r2SCAN gives Pb₃Sn₃Se₂Te₄ (C2/m) a lowest optical phonon at the zone centre (negative if imaginary) of -35.82 cm⁻¹.
rVV10 gives NbVO₅ (niobium vanadium oxide) (Pmn2₁) a transverse speed of sound in a polycrystal of 3.270 km/s and an elastic Debye temperature of 459.6 K.
rVV10 predicts that PtTe2 (I4/mmm) has a density of 8.982 g/cm³, a mean distance to the nearest neighbour of 2.738 Å, a lattice constant a of 4.117 Å, a lattice constant c of 19.64 Å and a mean distance from the Pt site to its 5 nearest neighbours of 2.860 Å. As measured, PtTe2 (moncheite, P-3m1) has a density of 10.16 g/cm³.
r2SCAN+rVV10+SOC gives intermetallic Ta₄NiIr₇ (C2/m) (+1% isotropic strain within the (001) plane) a volume of 15.0 Å³/atom.
PBEsol gives β-lead(IV) oxide (P4₂/mnm) (+2.4% biaxial strain parallel to (100), zero out-of-plane strain) a mean distance to the nearest neighbour of 2.209 Å, a shortest distance from O to its first shell of neighbours of 2.209 Å and a longest distance from O to its first shell of neighbours of 2.220 Å.
PBEsol predicts that Ga₄P₃As (P3m1) has a lowest optical phonon at the zone centre (negative if imaginary) of 54.13 cm⁻¹.
rVV10 predicts that Ta5Zn (P-62m) has a density of states within about 0.2 eV of the Fermi level of 1.320 states/eV per atom.
AK13 predicts that In₂S₂Te (I4₁md) (remark: doubtful) has a hole mass (harmonic mean over directions) of 4.402 m_e.
HSE06 predicts that Zr4Pd4LiAg3 (Imm2) has a formation energy of -0.52 eV/atom.
r2SCAN gives intermetallic WRuIrCu (Pmmm) a formation energy of 0.06 eV/atom.
PBEsol gives NaMoGa₂F₆ (sodium molybdenum gallium fluoride) (Fm3̄m) a mean electron effective mass of 0.51 m_e.
r2SCAN predicts that Sc₂NiAs (scandium nickel arsenide) (Amm2) (-3% biaxial strain parallel to (001), zero out-of-plane strain) has a density of states within about 0.2 eV of the Fermi level of 0.511 states/eV per atom, a mean Fermi velocity of 3.168 10⁵ m/s, an energy relative to the unstrained cell of 27.79 meV/atom and a mean in-plane stress, positive in tension of -9.046 GPa.
LDA gives Ag2HgZrSTe3 (Cm) (remark: doubtful: it includes the strain energy of another functional's geometry) a formation energy of -0.28 eV/atom.
LDA gives β-arsenic(III) telluride (-0.8% isotropic strain within the (0001) plane) a volume of 26.4 Å³/atom. In experiments on unstrained As2Te3 (C2/m), the volume is 28.35 Å³/atom (300 K, diffraction).
rev-vdW-DF2 gives intermetallic VPd₂Cu (P4/mmm) a lowest optical phonon at the zone centre (negative if imaginary) of 104.8 cm⁻¹.
rev-vdW-DF2 predicts that intermetallic Nb₄W (I4/m) has a density of states within about 0.2 eV of the Fermi level of 1.151 states/eV per atom.
PET-OMat-S (machine-learned potential) gives magnesium boron nitride (P4/mmm) (-2.4% axial strain in the [001] direction) a mean lattice thermal conductivity at 300 K of 13.17 W/(m K), a lattice thermal conductivity across the c axis at 300 K of 16.36 W/(m K), a lattice thermal conductivity along the c axis at 300 K of 6.787 W/(m K) and a mean lattice thermal conductivity at 300 K with a single isotope of each element of 13.57 W/(m K).
PBEsol predicts that intermetallic CrRh₄ (I4/m) has an elastic constant C13 of 187.8 GPa, an elastic constant C33 of 391.4 GPa, an elastic constant C44 of 205.4 GPa, a largest spin moment on one atom of 1.546 μB, a Poisson's ratio (Hill average) of 0.245 and a longitudinal speed of sound in a polycrystal of 6.362 km/s.
B3LYP gives CsNaCdO₂ (cesium sodium cadmium oxide) (C2/m) a calculated smallest direct gap of 2.900 eV.
HISS+SOC gives Ta₈AlGaGe₂ (tantalum aluminum gallium germanide) (P422) a density of states within about 0.4 eV of the Fermi level of 0.382 states/eV per atom.
SevenNet-l3i5 (machine-learned potential) predicts that BaV₂PdO₈ (barium vanadium palladium oxide) (P3̄) (+1% isotropic strain within the (112̄0) plane) has a volume of 15.6 Å³/atom.
PET-OMat-S (machine-learned potential) gives intermetallic Sr₂Cu₃Sn (R3̄m) a formation energy of -0.14 eV/atom.
HSE06 gives YSn (Cmcm) a lowest optical phonon at the zone centre (negative if imaginary) of 72.77 cm⁻¹.
SevenNet-l3i5+D3(BJ) (machine-learned potential) predicts that Sr₂OI₂ (Ibam) has a volume of 31.2 Å³/atom. In the lab, it shows a volume of 31.09 Å³/atom (173 K, diffraction).